First-principles data

Within r²SCAN, ZnSr2O2Cl2 (space group C2/m) is found to have a volume of 20 Å³ per atom.

RhZnTe (space group F-43m) (+1.2% biaxial strain in the (110) plane) was studied in PBEsol, where its volume equals 19 Å³ per atom.

Ti3Al (space group P63/mmc) was studied in EAM (force field), where its volume equals 17 Å³ per atom. In experiments on it, the volume is 16.72 Å³/atom (300 K, diffraction).

NbAl6 (space group C2/m) was studied in PET-OMAD-S (machine-learned potential), where its volume equals 16 Å³ per atom.

PtIrNi6 (space group P4/mmm) was studied in SevenNet-l3i5 (machine-learned potential), where its volume equals 12 Å³ per atom.

ScIn3S6 (space group R3) was studied in PBEsol, where its volume equals 22 Å³ per atom.

CoNi5 (space group C2/m) was studied in PBEsol, where its volume equals 10 Å³ per atom.

Within HSE06, Sc3Cu4 (space group I4/mmm) (-1.6% biaxial strain in the (001) plane) is found to have a volume of 16 Å³ per atom.

Within HSE12s, Co5Al6 (space group Immm) is found to have a volume of 12 Å³ per atom.

bilayer nickelate La326 (at 2 GPa) was studied in r²SCAN, where its volume equals 14 Å³ per atom. Measurements on La3Ni2O6 (I4/mmm) at ambient pressure find a volume of 13.83 Å³/atom (298 K, diffraction).

Mg3Ga2O6 (space group R3m) was studied in HSE06, where its volume equals 11 Å³ per atom.

In4V5 (space group I4/mmm) was studied in PBEsol, where its volume equals 17 Å³ per atom.

Within r²SCAN+D3(BJ), C4O2Se4 (space group P21/c) (at 3 GPa) is found to have a volume of 16 Å³ per atom.

lanthanum oxide (space group Pnma) (+0.5% biaxial strain in the (100) plane) was studied in r²SCAN, where its volume equals 16 Å³ per atom. In experiments on unstrained La2O3 (Ia-3), the volume is 18.62 Å³/atom (diffraction).

MoAg2Br6 (space group R-3) was studied in rev-vdW-DF2, where its volume equals 27 Å³ per atom.

orthorhombic potassium aluminate (+0.8% biaxial strain in the (001) plane) was studied in PBEsol, where its volume equals 14 Å³ per atom. Measurements on unstrained KAlO2 (Pbca) find a volume of 14.35 Å³/atom (300 K, diffraction).